Computed values

Compound, Space group, System, Theory, Calculated Eg [eV], experimental value
tin ditelluride (SnTe2), "I4/mcm, #140", -, HSE06, 0.00, -
LuAl3O6, "R3, #146", -, HSE06, 6.97, -
CsRb2OBr, "P4/mmm, #123", -, r2SCAN+rVV10, 0.51, -
Cd4B6O13, "I-43m, #217", -, HSE06, 4.19, -
RbGaO2, Pna21, -, DD-r2SCANH with spin-orbit coupling, 6.64, -
Li2PdI6, "C2/m, #12", -, HSE06 with spin-orbit coupling, 1.36, -
Li2NbSbO6, "P-1, #2", -, HSE06, 4.97, -
lithium zinc thiophosphate (LiZnPS4), "I-4, #82", start: HSE06, G0W0 from HSE06 with spin-orbit coupling, 4.84, optical gap 3.38 eV (at an unstated temperature)
silver bromide (AgBr), "P-3m1, #164", -, HSE06 with spin-orbit coupling, 2.29, AgBr (phase not stated): band gap 2.7 eV (50 K)
Ag2HgI4, P-42m, -, DD-r2SCANH with spin-orbit coupling, 2.25, "Ag2HgI4 (I-4): band gap 2.45 eV (nanostructure, diffuse reflectance)"
Ga4P3SCl, "Pnma, #62", -, HSE06, 2.56, -
Rb2AgRhI6, P-3m1, no spin, r2SCAN+rVV10, 0.90, -